| compound | space group | system | functional | remark | V/N [Å³/atom] | expt. |
|---|---|---|---|---|---|---|
| cubic niobium(IV) carbide | - | +1.5% uniaxial strain along [001] | LDA | - | 11.0 | unstrained NbC (Fm-3m): volume = 11.16 Å³/atom (diffraction) |
| antifluorite beryllium carbide | - | at 5 GPa | PET-OMAD-S (machine-learned potential) | - | 6.5 | Be2C (Fm-3m) at ambient pressure: volume = 6.77 Å³/atom (diffraction) |
| InAl2As3 | P3m1 | - | GGA-PBE | - | 25.4 | - |
| rock-salt LaTe | Fm-3m | - | PET-OMAD-S (machine-learned potential) | - | 32.6 | volume = 33.22 Å³/atom (diffraction) |
| m-hafnium dioxide | - | - | PET-OMAD-S (machine-learned potential) | - | 11.3 | volume = 11.53 Å³/atom (diffraction) |
| TiCu2Al | Fm-3m | at 4 GPa | PET-OMAD-S (machine-learned potential) | - | 12.8 | TiCu2Al (Fm-3m) at ambient pressure: volume = 13.66 Å³/atom (diffraction) |
| hexagonal niobium dicarbide | P6/mmm | - | PET-MAD-S 1.6 (machine-learned potential) | doubtful: it relaxed to a cell whose proportions differ from the given one's by over 8% | 8.6 | - |
| NaIn | Fd-3m | - | GGA-PBE | - | 26.2 | volume = 24.63 Å³/atom (diffraction) |
| trigonal Cd3Se2Te | P-3m1 | - | PET-OMAD-S (machine-learned potential) | - | 23.8 | - |
| trigonal Zn2SSe | P3m1 | - | Stillinger-Weber (force field) | - | 21.4 | - |
| hexagonal Li7Mg | P-6m2 | - | GGA-PBEsol | - | 20.0 | - |
| rock-salt strontium selenide | - | at 2 GPa | GGA-PBEsol | - | 28.7 | SrSe (Fm-3m) at ambient pressure: volume = 30.23 Å³/atom (diffraction) |
| AlScIn2N4 | R3m | - | GGA-PBEsol | - | 11.2 | - |
| wurtzite ZnS | P63mc | +1.6% biaxial strain in the (0001) plane | GGA-PBEsol | - | 19.6 | unstrained ZnS (P63mc): volume = 19.81 Å³/atom (diffraction) |
| LaCuAs2 | P4/nmm | - | GGA-PBEsol | - | 20.1 | - |
| Be | P63/mmc | - | MACE-MPA-0 (machine-learned potential) | - | 7.8 | volume = 8.11 Å³/atom (diffraction) |